trigonal LaLu2NO2 [P-3m1] was studied in MACE-MPA-0 (machine-learned potential), where its cell volume per atom equals 14.2 Å³/atom.
Within r²SCAN0, cubic Sr6SnGeNF [F-43m] is found to have a cell volume per atom of 27.4 Å³/atom.
Within SevenNet-0 (machine-learned potential), tetragonal TiPdAl5 [P4/mmm] is found to have a cell volume per atom of 16.5 Å³/atom.
monoclinic SnSi2Ge [Cm] was studied in HSE06, where its cell volume per atom equals 24.1 Å³/atom.
Within PBEsol, loellingite FeAs2 (pressure: 2 GPa) is found to have a cell volume per atom of 14.5 Å³/atom. Measurements on FeAs2 (Pnnm) at ambient pressure find a volume of 15.19 Å³/atom (diffraction).
trigonal NbWSiC3 [P3m1] (+1.6% biaxial strain parallel to (10-10)) was studied in r²SCAN+SOC, where its cell volume per atom equals 12.7 Å³/atom.
rhombohedral NaBe4As3 [R-3m] was studied in PET-OMat-S (machine-learned potential), where its cell volume per atom equals 16.2 Å³/atom.
Cr3Si-type Ti3Pt (-1% biaxial strain parallel to (111)) was studied in MEAM (force field), where its cell volume per atom equals 16.4 Å³/atom. Experiment gives unstrained Ti3Pt (Pm-3n) a volume of 15.91 Å³/atom (diffraction).
Within optB88-vdW, alpha-SnS [Pnma] (pressure: 1 GPa) is found to have a cell volume per atom of 24.4 Å³/atom. Measurements on SnS (Pnma) at ambient pressure find a volume of 24.31 Å³/atom (diffraction).
tetragonal Mn3AgN [P-4m2] was studied in HSE06, where its cell volume per atom equals 14.1 Å³/atom. In experiments on Mn3AgN (Pm-3m), the volume is 12.99 Å³/atom (diffraction).
Within GAM, monoclinic ScW5 [P2/m] is found to have a cell volume per atom of 16.4 Å³/atom.
rhombohedral SrCd2TeO6 [R-3] was studied in PBEsol, where its cell volume per atom equals 13.9 Å³/atom.
Within SevenNet-l3i5 (machine-learned potential), cubic ZrCo4Cu [F-43m] is found to have a cell volume per atom of 12.8 Å³/atom.
rhombohedral RuTi [R-3m] was studied in PET-OMAD-S (machine-learned potential), where its cell volume per atom equals 14.1 Å³/atom. Experiment gives RuTi (Pm-3m) a volume of 14.42 Å³/atom (diffraction).
Within PBEsol, beta-MoNi4 is found to have a cell volume per atom of 11.2 Å³/atom. As measured, it has a volume of 11.66 Å³/atom (diffraction).
tetragonal Nb5Mo3 [P4/mmm] (pressure: 4.5 GPa) was studied in HSE12s, where its cell volume per atom equals 16.4 Å³/atom.